At the AM05 level, Mo1 S2 Se2 W1 [P-6m2] (periodic 4/4 multilayer) shows a calculated E_gap of 0.44 eV. Experimentally, Mo1 S2 Se2 W1 (alloy, P63/mmc) has an optical gap of 1.74 eV (nanostructure, UV-Vis absorbance).

According to DFT-PBE, Co1 Fe1 Mn1 Ni2 [Pc] (periodic 2/2 multilayer) has an E_form of 0.05 eV atom⁻¹.

At the MS2 level, Ag1 Ni1 Pd1 Sn1 [P3m1] shows a calculated E_gap of 0.00 eV.

At the DFT-PBE level, a sheet of C1 Ge1 (180°-twisted bilayer, C-on-C stacking) shows an electron affinity χ of 2.93 eV.

According to DFT-PBE, Au1 Sb2 Sn2 [Pban] (periodic 2/2 multilayer) has a crystallographic density D_x of 8.430 g/cm^3, a mean distance to the closest neighbouring atom of 2.924 angstrom, a unit-cell parameter a of 6.543 angstrom, a length of lattice vector b of 6.643 angstrom, a c-axis lattice parameter of 12.29 angstrom and a Sn–neighbour distance averaged over the 4 closest atoms of 2.999 angstrom.

According to DFT-PBEsol, Ge2 Ta1 Y1 [Pmc2_1] has a density of states within about 0.4 eV of the Fermi energy of 0.358 states/eV per atom.

At the DFT-PBEsol level, rock salt TiN [Fm-3m] shows a unit-cell parameter a of 4.204 angstrom, a crystallographic density D_x of 5.532 g/cm^3, a mean distance to the closest neighbouring atom of 2.102 angstrom and a Ti–neighbour distance averaged over the 6 closest atoms of 2.102 angstrom. Experiment gives it a = 4.241 Å (NaCl type, 298 K, 50.0 at.% N) and a density of 5.4 g/cm³ (cubic (fcc)).

At the RPBE level, Ge1 Si1 Zr1 [Fdd2] shows a density of states within about 0.4 eV of the Fermi energy of 0.342 states/eV per atom.

According to PET-OMat-S (machine-learned potential), Co1 Ni1 Si1 [Pnma] has an E_form of -0.50 eV atom⁻¹.

At the PBE+D3(BJ) level, a sheet of S1 Te1 W1 (remark: doubtful) shows an electron affinity χ of 3.01 eV.

According to GLLB-SC, cubic SrTiO3 [Pm-3m] has a CBM effective mass of 0.74 m₀. As measured, SrTiO3 (Pm-3m) has an electron mass of 1.5 mₑ (a cyclotron mass, at a low temperature, by quantum oscillations, on electron-doped single crystals).

At the PBE+D3(BJ) level, a sheet of Se1 Te1 W1 (bilayer, 180° twist, Te on top of Se) shows a unit-cell parameter a of 3.392 angstrom, a mean distance to the closest neighbouring atom of 2.606 angstrom, a thickness d from the bottommost to the topmost atom of 10.79 angstrom and an interlayer separation d (center to center) of 7.273 angstrom.

At the PBE0 level, ordered SnS1.5Se0.5 [P3m1] shows a calculated E_gap of 1.92 eV.

According to DFT-PBEsol, Hf1 S8 Sn3 [R-3m] has a volume of 23.0 Å3/atom.

According to DFT-HSE06, CsSnBrCl2 perovskite [P4/mmm] has a calculated E_gap of 0.97 eV. When CsSnBrCl2 (alloy, Pm-3m) is measured, the band gap is 2.42 eV (diffuse reflectance).

According to DFT-HSE06, a sheet of Mo1 Se2 (bilayer, 180° twist, Se on top of Mo) has a calculated smallest direct gap of 2.088 eV.

At the optB88-vdW level, a sheet of Mo1 Te2 shows an electron affinity χ of 4.03 eV.

At the DFT-PBE level, AlInGaP2As [Pmm2] (1 + 1 superlattice) shows a volume of 23.5 Å3/atom.

At the PET-OMAD-S (machine-learned potential) level, Hg1 S4 Si1 Zn1 [I-4] shows a volume of 21.1 Å3/atom.

According to DFT (LDA), α2-Ti3Al has a density of states within about 0.4 eV of the Fermi energy of 0.997 states/eV per atom.

At the DFT-PBEsol level, TiCrNi2Sb2 [R3m] shows a crystallographic density D_x of 7.600 g/cm^3, a mean distance to the closest neighbouring atom of 2.508 angstrom, a unit-cell parameter a of 4.152 angstrom, a c-axis lattice parameter of 20.23 angstrom and a Ni–neighbour distance averaged over the 8 closest atoms of 2.539 angstrom.

According to rigid-ion Morse (force field), Ge1 Mg2 O6 Sn1 [Pm] (periodic 2/2 multilayer) has a volume of 11.5 Å3/atom.

According to DFT-PBEsol, Al1 As4 Ga1 In2 [Cm] has a volume of 25.4 Å3/atom.

At the PBE+D3 level, WZ AlAs shows a harmonic average of the effective mass of holes over crystal directions of 0.302 m₀.